DFT results

When beryllium bromide [Ibam] is calculated with HSE06, the computed min. direct gap is 6.54 eV. When Ba2B6O9(OH)4 [P21] (structure relaxed at the r²SCAN level) is calculated with G₀W₀@r²SCAN, the computed min. direct gap is 8.69 eV. We ran an optimally tuned hybrid on thulium(III) sulfide [Ia-3] (structure relaxed at the r²SCAN level) (remark: 4f levels left out) and found that its computed min. direct gap is 3.80 eV. We ran HSE06 with spin-orbit coupling on α-cadmium phosphide [P42/nmc] (structure relaxed at the r²SCAN level) and found that its computed min. direct gap is 0.66 eV. In the lab, it shows a band gap of 0.55 eV (bulk). When orthorhombic strontium plumbate [Pnma] (structure relaxed at the r²SCAN level) is calculated with r²SCANh, the computed min. direct gap is 1.44 eV. As measured, SrPbO3 (Pnma) has a band gap of 1.76 eV (optical). We ran G₀W₀@r²SCAN on orthorhombic silicon phosphide [Cmc21] (after r2SCAN+rVV10 structural relaxation) and found that its computed min. direct gap is 2.26 eV. Experimentally, SiP (Cmc21) has a band gap of 1.71 eV. When Ba2YInTe5 [Cmc21] (after r2SCAN+rVV10 structural relaxation) is calculated with HSE06 with spin-orbit coupling, the computed min. direct gap is 1.14 eV. In the lab, it shows a band gap of 1.36 eV (powder, diffuse reflectance). We ran G₀W₀@PBE on rock-salt BaS [Fm-3m] (on the r2SCAN+rVV10 structure) and found that its computed min. direct gap is 3.80 eV. Experimentally, it has a smallest direct gap of 3.94 eV (NaCl structure, 2 K, at X). We ran r²SCAN0 on barium manganese fluoride [Cmc21] and found that its computed min. direct gap is 6.46 eV. We ran r²SCAN0 on pyrite-type osmium ditelluride and found that its computed min. direct gap is 1.47 eV. We ran G₀W₀@r²SCAN, plus r²SCAN's shift by spin-orbit coupling on tin thiohypodiphosphate [Pc] (structure relaxed at the r²SCAN level) and found that its computed min. direct gap is 3.32 eV. When olivine-type Tm2ZnS4 is calculated with r²SCAN0 (remark: 4f levels left out), the computed min. direct gap is 4.31 eV. In the lab, Tm2ZnS4 (Pnma) shows a band gap of 3.6 eV (olivine type).